First-principles data

As in Cmce, at 2 GPa / PBE+D3(BJ) / cell length a: 3.741 angstrom / b-axis length: 10.63 angstrom / c lattice constant: 4.151 angstrom / calculated density: 6.030 g/cm3 / mean nearest-neighbour distance: 2.480 angstrom / minimum distance from As to any other atom: 2.480 angstrom; vs observed: As (arsenolamprite (orthorhombic, black phosphorus type), Cmce) at ambient pressure: density 5.577 g/cm³ (calculated from X-ray cell, natural mineral); As (orthorhombic black-phosphorus type, Cmce): a = 3.64, b = 11.09, c = 4.46 Å (X-ray diffraction, on the paper's own axes)
InNaSe in P4/mmm, No. 123 / SevenNet-l3i5 (machine-learned potential) / ΔH<sub>f</sub>: -0.48 eV/atom
SC16 aluminium arsenide / r2SCAN / ΔH<sub>f</sub>: -0.46 eV/atom; vs observed: AlAs (zincblende, F-43m): formation enthalpy -0.6027 eV/atom (300 K)
TaNbN2 in P3m1 / PET-OMat-S (machine-learned potential) / elastic constant C<sub>11</sub>: 208.5 GPa / elastic constant C<sub>12</sub>: 198.1 GPa / elastic constant C<sub>13</sub>: 198.3 GPa / elastic constant C<sub>33</sub>: 426.5 GPa / elastic constant C<sub>44</sub>: -66.58 GPa
Ba2LaTaO6 in C2/m, +1% biaxial strain in the (001) plane / PBEsol / distance from tantalum to the furthest atom in its first coordination sphere: 2.008 angstrom / out-of-plane strain normal to (001): -1.006 %
Os<sub>3</sub>NiSb<sub>3</sub>As<sub>5</sub> in Pm, No. 6, (001) in-plane biaxial strain of -2% / rev-vdW-DF2 (remark: doubtful) / electronic density of states near the Fermi level (within about 0.4 eV): 0.264 states/eV per atom
zinc(II) oxide (ZnO) in F-43m, No. 216 / PET-OMat-S (machine-learned potential) / shear modulus (VRH average): 41.21 GPa / VRH Young's modulus: 111.7 GPa / elastic constant C<sub>11</sub>: 156.9 GPa / elastic constant C<sub>12</sub>: 113.7 GPa / elastic constant C<sub>44</sub>: 63.38 GPa / ν<sub>VRH</sub>: 0.355; vs observed: ZnO (P63mc): shear modulus 45.5 GPa (single crystal, 298 K), Young's modulus 123 GPa, Poisson's ratio 0.36 (polycrystal, 298 K)
Sr<sub>2</sub>TiCoO<sub>6</sub> in P4/mmm, No. 123 / LDA / electronic density of states near the Fermi level (within about 0.2 eV): 0.428 states/eV per atom / near-E<sub>F</sub> spin polarization: -86.93 %
germanium(II) sulfide (GeS), atomically thin sheet / revPBE / IP: 5.12 eV
Ti4FeIr2Ni in R-3m / PBE / net magnetization: 0.07 μB per atom
ScMg<sub>2</sub>Se<sub>3</sub>F in P-6m2, No. 187 / WC / V/N: 18.4 Å3/atom
Ga2Al2AsSb3 in R3m / PET-OMat-S (machine-learned potential) / ΔH<sub>f</sub>: -0.19 eV/atom
VSnS<sub>4</sub>, atomically thin sheet, biaxial strain ε<sub>∥</sub> = +2% / PBEsol / mean nearest-neighbour distance: 2.407 angstrom / thickness between the outermost atoms: 2.798 angstrom / minimum first-shell coordination distance d<sub>min</sub> of V: 2.362 angstrom / distance from vanadium to the furthest atom in its first coordination sphere: 2.394 angstrom
Sr<sub>2</sub>HfFeO<sub>6</sub> in Fm-3m, No. 225, (001) in-plane biaxial strain of +1.6% / SevenNet-0 (machine-learned potential) / total energy per atom referenced to zero strain: 0.688 meV atom⁻¹ / ⟨σ<sub>∥</sub>⟩ (tension positive): 1.777 GPa
rhombohedral elemental antimony in R-3m, No. 166 / PET-OMAD-S (machine-learned potential) / V/N: 29.8 Å3/atom; vs observed: volume 29.96 Å³/atom (4 K, diffraction)
α-Bi<sub>2</sub>SeO<sub>5</sub> in Aem2, No. 39, uniaxial strain ∥ [001]: +0.5% / optB88-vdW / m<sub>h</sub>* (harmonic average over directions): 1.634 m_e
PbSiC<sub>2</sub> in P6<sub>3</sub>mc, No. 186 / PBEsol (remark: without LO-TO splitting) / top zone-centre optical mode: 879 cm⁻¹
LaLuAl<sub>2</sub>O<sub>6</sub> in R32, No. 155, biaxially strained by +2.4% in the (0001) plane, cell otherwise fixed / rSCAN / electron effective mass m*: 1.79 m_e
CuSe<sub>2</sub>NbO<sub>7</sub> in Cmcm, No. 63 / LDA (remark: doubtful: it includes the strain energy of another functional's geometry) / ΔH<sub>f</sub>: -1.51 eV/atom
MgAl<sub>2</sub>HfO<sub>6</sub> in I-42m, No. 121 / PBEsol / m<sub>h</sub>* (harmonic average over directions): 1.074 m_e
hafnium titanate (HfTiO<sub>4</sub>) in Pmmn, No. 59, at a pressure of 10 GPa / r2SCAN / calculated E<sub>g</sub>: 2.65 eV; vs observed: HfTiO4 (orthorhombic, Pbcn): optical gap 3.42 eV (nanostructure, nanocrystalline sputtered film, allowed indirect transition, optical transmission)
InGaS<sub>2</sub> in Pm, No. 6 / PBE+D3(BJ) / V/N: 23.7 Å3/atom
TiSn<sub>2</sub>C<sub>3</sub> in P3m1, No. 156 / PBEsol / electronic density of states near the Fermi level (within about 0.2 eV): 0.510 states/eV per atom
stannic oxide (SnO<sub>2</sub>) in P3<sub>2</sub>21, No. 154 / PBEsol / ΔH<sub>f</sub>: -1.38 eV/atom; vs observed: SnO2 (rutile, P42/mnm): formation enthalpy -138.8 kcal/mol
SnSi<sub>5</sub>Ge<sub>6</sub> in P3m1, No. 156 / SevenNet-l3i5 (machine-learned potential) / elastic constant C<sub>44</sub>: 24.54 GPa / ν<sub>VRH</sub>: 0.309 / calculated Vickers hardness (empirical relation): 4.504 GPa / longitudinal sound velocity v<sub>l</sub> (polycrystalline): 5.104 km s⁻¹ / polycrystalline shear wave velocity: 2.683 km s⁻¹ / Θ<sub>D</sub> (elastic): 313.2 K
Ba<sub>2</sub>H<sub>3</sub>NO<sub>6</sub> in P-62m, No. 189, at the lattice parameters of Sr<sub>2</sub>H<sub>3</sub>NO<sub>6</sub> / TASK (remark: doubtful: the differences between the cells may be largely numerical noise or rounding) / electron effective mass m*: 2.22 m_e
Co in Fm-3m / LDA / net magnetization: 1.61 μB per atom; vs observed: saturation moment per atom 1.751 μB (fcc, extrapolated from measurements above the hcp-fcc transformation)
thortveitite-type In2Ge2O7 in C2/m, +1.5% biaxial strain in the (001) plane / PBEsol / calculated direct gap E<sub>g</sub>,dir: 1.848 eV; vs observed: unstrained In2Ge2O7 (C2/m): band gap 4.43 eV
SnO, sheet / HSE06 / CBM depth below vacuum: 2.66 eV
VNbN<sub>2</sub> in P3m1, No. 156 / PBEsol / calculated E<sub>g</sub>: 0.00 eV
Zr<sub>2</sub>Ti<sub>2</sub>NbN<sub>5</sub> in C2/m, No. 12, (001) in-plane biaxial strain of -2% / PET-MAD-S 1.6 (machine-learned potential) / total energy per atom referenced to zero strain: 12.04 meV atom⁻¹ / ⟨σ<sub>∥</sub>⟩ (tension positive): -9.204 GPa
BiScAl2O6 in P21/c / SevenNet-0+D3(BJ) (machine-learned potential) / shear modulus (VRH average): 56.21 GPa / VRH Young's modulus: 147.2 GPa